Computed values

When rhombohedral ScInN2 (space group R-3m, no. 166) (+3% uniaxial strain along [0001], other dimensions held) is calculated with HSEsol+SOC, the calculated band gap is 2.6 eV.
When a sheet of Nb2CO2 is calculated with PBE+SOC, the D(E) averaged from about 0.2 eV below to about 0.2 eV above EF is 0.201 states/eV per atom.
When hexagonal Co5Cu3 (space group P-6m2, no. 187) (+2.4% biaxial strain in the (0001) plane) is calculated with AM05, the magnetization M is 1.0 Bohr magnetons per atom.
When tetragonal CsSnClIBr (space group P4/mmm, no. 123) (+1.2% uniaxial strain along [100]) is calculated with PET-OMAD-S (machine-learned potential), the E_strain is 0.767 meV per atom and the σ_uniaxial (tensile > 0) is 0.516 GPa.
When Zr2TiN3 (space group C2/m) is calculated with r²SCAN (remark: doubtful: it includes the strain energy of another functional's geometry), the energy relative to the C2/m ordering with 44% unlike pairs is -4.447 meV per atom.
We ran MACE-MPA-0 (machine-learned potential) on TaCrN2 (space group P3m1) and found that its heat of formation is -0.7 eV atom⁻¹.
We ran PBE+D3(BJ) on monoclinic Al8Te3Se3S2 (space group Pm, no. 6) and found that its heat of formation is -0.5 eV atom⁻¹.
When rhombohedral Bi2Se3 (space group R-3m) (+3% biaxial strain in the (0001) plane) is calculated with PBE0, the calculated band gap is 0.9 eV. As measured, unstrained Bi2Se3 (tetradymite, R-3m) has a band gap of 0.27 eV (298 K).
When Mn2Fe5 (space group R-3m) is calculated with MEAM (force field), the V/N is 12 Å³ per atom.
We ran PBEsol on a sheet of InSbTe3 and found that its heat of formation is -0.1 eV atom⁻¹.
We ran PBEsol on monoclinic In2NSb (space group Cm, no. 8) (-1.2% uniaxial strain along [100]) and found that its longest N–neighbour distance in the first coordination sphere is 2.259 Å and its mean transverse normal strain is 0.377 %.
We ran PBE0 on epsilon-GaTe and found that its calculated band gap is 1.5 eV. When GaTe (layered, C2/m) is measured, the band gap is 1.8 eV (0 K).
We ran PBEsol on hexagonal LuCl3 (space group P6_3/m, no. 176) (on the lattice of LaCl3) (remark: without LO-TO splitting) and found that its highest Γ-point phonon frequency is 237 1/cm.
We ran PET-OMat-S (machine-learned potential) on orthorhombic CoAg2Cu (space group Pmm2, no. 25) and found that its V/N is 15 Å³ per atom.
We ran PET-OMat-S (machine-learned potential) on K5Cl4I (space group R-3m) (remark: without LO-TO splitting) and found that its highest Γ-point phonon frequency is 178 1/cm.
When Mo4SSe7 (space group Pm) (+1.5% biaxial strain in the (001) plane) is calculated with HSE06@PBE, the calculated minimum vertical band gap is 1.574 eV.
When orthorhombic Ti3MoCN3 (space group Amm2, no. 38) (-3% biaxial strain in the (001) plane) is calculated with GFN1-xTB (tight binding), the V/N is 9 Å³ per atom.
We ran PBEsol on SC16 CuBr and found that its V/N is 19 Å³ per atom. In experiments on CuBr (F-43m), the volume is 23.09 Å³/atom (diffraction).
When monoclinic FeNi3B4 (space group Pm, no. 6) is calculated with MACE-MPA-0 (machine-learned potential), the K0 is 247 GPa.
We ran MACE-MPA-0 (machine-learned potential) on orthorhombic NbPS (space group Immm, no. 71) (+1.5% uniaxial strain along [100]) and found that its E_strain is 1.469 meV per atom and its σ_uniaxial (tensile > 0) is 1.923 GPa.
We ran EAM (force field) on tetrataenite (NiFe) (remark: without LO-TO splitting) and found that its highest Γ-point phonon frequency is 297 1/cm.
When orthorhombic TiVP2 (space group Imm2, no. 44) (+1.6% biaxial strain in the (010) plane) is calculated with SevenNet-0 (machine-learned potential), the V/N is 15 Å³ per atom.
When orthorhombic OsPAs (space group Pmn2_1, no. 31) (at 8 GPa) is calculated with PBE (remark: without LO-TO splitting), the highest Γ-point phonon frequency is 491 1/cm.
When a sheet of MoTe2 is calculated with HSE06, the calculated minimum vertical band gap is 1.668 eV.